[MACE-MPA-0 (machine-learned potential)] C (Fd-3m): Vickers hardness HV from an empirical formula = 60.59 GPa, isotropic aggregate VP = 16.02 km s⁻¹, speed of sound (shear waves, polycrystal) = 10.73 km s⁻¹, θD from the mean sound velocity = 1951 K [measured: Vickers hardness = 10000 kgf/mm² (diamond), longitudinal speed of sound = 17.5 km/s (diamond), transverse speed of sound = 12.3 km/s (diamond, derived from measured elastic constants), Debye temperature = 2230 K (diamond)]
[PBE] zinc-blende InSb (F-43m): Vickers hardness HV from an empirical formula = 2.963 GPa, isotropic aggregate VP = 3.421 km s⁻¹, speed of sound (shear waves, polycrystal) = 1.903 km s⁻¹, θD from the mean sound velocity = 190.6 K [measured: Knoop hardness = 2.16 GPa (25 g load, orientation-dependent), longitudinal speed of sound = 3.59 km/s (293 K), transverse speed of sound = 1.91 km/s (293 K), Debye temperature = 205 K (zincblende, from elastic constants, referred to 0 K)]
[SevenNet-l3i5 (machine-learned potential)] zinc-blende GaP (F-43m): Vickers hardness HV from an empirical formula = 5.790 GPa, isotropic aggregate VP = 5.556 km s⁻¹, speed of sound (shear waves, polycrystal) = 3.093 km s⁻¹, θD from the mean sound velocity = 372.5 K [measured: Knoop hardness = 9.5 GPa, longitudinal speed of sound = 6.32 km/s (298 K), transverse speed of sound = 3.75 km/s, Debye temperature = 445 K (zincblende)]
[PBEsol] GaSb-I: Vickers hardness HV from an empirical formula = 4.584 GPa, isotropic aggregate VP = 4.046 km s⁻¹, speed of sound (shear waves, polycrystal) = 2.336 km s⁻¹, θD from the mean sound velocity = 252.6 K [measured: Vickers hardness = 3.9 GPa, longitudinal speed of sound = 4.26 km/s (298 K), transverse speed of sound = 2.52 km/s, Debye temperature = 267 K]
[GFN1-xTB (tight binding)] diamond-cubic Ge (Fd-3m): Vickers hardness HV from an empirical formula = 4.920 GPa, isotropic aggregate VP = 4.776 km s⁻¹, speed of sound (shear waves, polycrystal) = 2.567 km s⁻¹, θD from the mean sound velocity = 294.2 K [measured: microindentation hardness = 7.644 GPa, longitudinal speed of sound = 5400 m/s (low frequency), transverse speed of sound = 3.1 km/s (293 K), Debye temperature = 366 K (cubic, 300 K)]
[GFN1-xTB (tight binding)] Ga3BAs4 (P-43m): Vickers hardness HV from an empirical formula = 4.830 GPa, isotropic aggregate VP = 4.666 km s⁻¹, speed of sound (shear waves, polycrystal) = 2.495 km s⁻¹, θD from the mean sound velocity = 300.8 K
[r2SCAN] Ga4N3P (P-43m): Vickers hardness HV from an empirical formula = 13.44 GPa, isotropic aggregate VP = 7.052 km s⁻¹, speed of sound (shear waves, polycrystal) = 4.036 km s⁻¹, θD from the mean sound velocity = 562.5 K
[PBE] ordered Sn0.125Ge0.875 (P-43m): Vickers hardness HV from an empirical formula = 5.855 GPa, isotropic aggregate VP = 4.558 km s⁻¹, speed of sound (shear waves, polycrystal) = 2.751 km s⁻¹, θD from the mean sound velocity = 308.0 K
[PBE] ordered In0.75Ga0.25Sb (P-43m) (remark: doubtful): Vickers hardness HV from an empirical formula = 2.759 GPa, isotropic aggregate VP = 3.418 km s⁻¹, speed of sound (shear waves, polycrystal) = 1.844 km s⁻¹, θD from the mean sound velocity = 187.7 K